Lattice constant c, by material and method

AgTl2I3 (R-3): calculated: r²SCAN 19.96 Å | expt.: 19.935 Å (diffraction)
chalcopyrite-type ZnSnSb2: calculated: r²SCAN 12.67 Å; LDA 12.5 Å; PBE0 12.66 Å; GGA-PBE 12.84 Å; PBE+D3 12.65 Å; HSE 12.68 Å; r²SCAN+D4 12.62 Å; GGA-PBEsol 12.62 Å | expt.: 12.546 Å (chalcopyrite, 298 K); 12.556 Å (295 K, powder XRD)
MoF3 (R-3c): calculated: GGA-PBEsol 14.26 Å | expt.: 14.407 Å (diffraction); 14.409 Å (VF3 type); 14.407 Å
ErOF (R-3m): calculated: GGA-PBEsol 18.77 Å; rVV10 18.98 Å | expt.: 18.81 Å (rhombohedral, hexagonal axes)
AgNCO (R-3): calculated: HSE 5.76 Å | expt.: 5.713 Å (diffraction); 5.726 Å (trigonal, single crystal, X-ray diffraction)
NiAs-type TiAs (P63/mmc): calculated: GGA-PBEsol 6.08 Å; GGA-PBE 6.123 Å; r²SCAN 6.041 Å | expt.: 6.15 Å (β, NiAs type); 6.109 Å (β, anti-NiAs type, 298 K); 6.14 Å (B8)
EuNi2Ge2 (I4/mmm): calculated: GGA-PBE 10.06 Å | expt.: 10.15 Å (ThCr2Si2-type tetragonal, 300 K, quoted from earlier experiment); 10.1 Å (CeGa2Al2 (BaAl4) type, X-ray diffraction)
TaSnSe2 (P63/mmc): calculated: r²SCAN 18.47 Å | expt.: 18.38 Å (powder X-ray diffraction)
ilmenite FeTiO3 (R-3): calculated: r²SCANh 14.05 Å; LDA 13.7 Å; HSEsol 13.96 Å; HSE 14.13 Å; PBE0 14.13 Å; vdW-DF-cx 13.89 Å; r²SCAN 13.76 Å; rev-vdW-DF2 13.96 Å | expt.: 14.042 Å (ilmenite); 14.092 Å (ilmenite, powder, hexagonal setting); 14.18 Å (ilmenite, 298 K, neutron diffraction); 14.055 Å (ilmenite)
Sr3SmRhO6 (R-3c): calculated: GGA-PBEsol 11.36 Å | expt.: 11.481 Å (powder X-ray diffraction)
SnP (P-3m1): calculated: GGA-PBEsol 6.775 Å; rev-vdW-DF2 7.28 Å; GGA-PBE 6.958 Å | expt.: 6.04 Å (hexagonal)
PrCu2Si2 (I4/mmm): calculated: GGA-PBEsol 9.866 Å | expt.: 9.931 Å (ThCr2Si2 type, powder, 300 K, X-ray diffraction)
RbTmS2 (R-3m): calculated: GGA-PBEsol 22.51 Å | expt.: 22.838 Å (293 K, diffraction)
VO2 (I4/m): calculated: r²SCAN 2.839 Å; GGA-PBE 2.853 Å; GGA-PBEsol 2.814 Å | expt.: 3.824 Å (VO2 (A_H))
EuMoO4 (I41/a): calculated: GGA-PBEsol 11.51 Å | expt.: 12.006 Å (single crystal, 296 K, single-crystal X-ray diffraction)
La3CuGeSe7 (P63): calculated: GGA-PBEsol 6.083 Å; revTPSS 6.142 Å; r²SCAN 6.197 Å; optB86b-vdW 6.145 Å; r²SCAN0 6.166 Å; HSE 6.161 Å; HSEsol 6.084 Å; PBE0 6.164 Å | expt.: 6.14 Å (hexagonal); 6.133 Å (hexagonal)